crystal & space group & system & method & result & observed \\
\hline
NbRh3 & Pm-3m & +1.5% (110) biaxial strain & HSE12 & cell volume per atom 14 Å3/atom & unstrained NbRh3 (Pm-3m): volume = 14.34 Å³/atom (diffraction) \\
AgCd2GaSe4 & I-42m & - & r2SCAN meta-GGA & lattice parameter a 6.082 Å; lattice constant c 11.62 Å; mass density 5.551 g/cc; mean nearest-neighbor separation 2.509 Å & AgCd2GaSe4 (orthorhombic wurtzite superstructure): density = 5.763 g/cm³ (calculated from lattice parameters) \\
Al2InP3 & P3m1 & - & revM06 & computed band gap 3.3 eV & - \\
Co4Fe3Ge & P4/mmm & - & HSE06 hybrid DFT & ΔE_f -0.4 eV per atom & - \\
GaRhZn2 & P63/mmc & - & DFT (PBEsol) & B_0 133 GPa & - \\
Ag2S4SiZn & Pmn21 & - & DFT (PBEsol) & static k value 9 & - \\
BaSrPdZn & R3m & - & rev-vdW-DF2 & cell volume per atom 35 Å3/atom & - \\
AlHSSi2 & P3m1 & - & r2SCAN+rVV10 & mass density 2.004 g/cc; mean nearest-neighbor separation 1.999 Å; lattice parameter a 3.739 Å; lattice constant c 7.953 Å; mean distance d_avg of the 4 nearest atoms from the Al site 2.371 Å & - \\